DFT results

compound & space group & case & method & remark & result & experimental value \\
\hline
Ta3NbC4 & Pmm2 & +1% uniaxial strain along [001] & DFT (LDA) & - & electronic density of states near the Fermi level (within about 0.2 eV) 0.796 states/eV per atom; strain energy 1.636 meV/atom; applied uniaxial stress (σ > 0 for tension) 4.665 GPa & - \\
GaAlSb2 & P3m1 & - & GLLB-SC & - & directionally averaged hole effective mass (harmonic mean) 0.119 m_e & - \\
alumina & R3m & under uniaxial strain of -2.4% in the [0001] direction & DFT-PBEsol & - & calculated smallest valence-to-conduction band gap at the same k-point 4.162 eV & unstrained Al2O3 (sapphire, R-3c): band gap 9.0 eV \\
ZrSSe & Imma & lattice parameters set to SnSSe values & DFT-PBE & - & mean distance to the closest neighbouring atom 2.631 Å; average Zr-site bond length (6 nearest neighbors) 2.654 Å & - \\
ScTiN$_{2}$ & P4/mmm & - & DFT (LDA) & without LO-TO splitting & top zone-centre optical mode 626 1/cm & - \\
Ti$_{2}$Nb$_{3}$N$_{5}$ & R-3m & - & DFT-PBE & - & formation enthalpy -1.27 eV/atom & - \\
ordered Ge$_{0.125}$Si$_{0.875}$C & P3m1 & - & DFT-r2SCAN & - & C$_{13}$ 51.60 GPa; C$_{33}$ 560.6 GPa; C$_{44}$ 167.2 GPa; Hill-averaged Poisson ratio 0.159; Vickers hardness (empirical model) 29.67 GPa; longitudinal acoustic velocity (polycrystalline average) 11.60 km/s & - \\
ZnSiO3 & Ibam & +3% biaxial strain in the (001) plane, other dimensions held & DFT-PBEsol & doubtful & strain energy 17.53 meV/atom & - \\
cubic perovskite lead metastannate & - & under 3 GPa & DFT-PBE & - & V/N 13.7 Å^3/atom & PbSnO3 (Fd-3m) at ambient pressure: volume 15.39 Å³/atom (diffraction) \\
SnPtSe$_{4}$ & P2/m & under 6 GPa & DFT-PBEsol & - & electronic density of states near the Fermi level (within about 0.2 eV) 0.184 states/eV per atom & - \\
Cu2O & Pn-3m & - & DFT-PBEsol & - & directionally averaged hole effective mass (harmonic mean) 0.346 m_e & hole mass 0.56 m_e \\
KNaMg2As2 & P4mm & +3% biaxial strain in the (100) plane & DFT (LDA) & doubtful & directionally averaged hole effective mass (harmonic mean) 0.228 m_e & - \\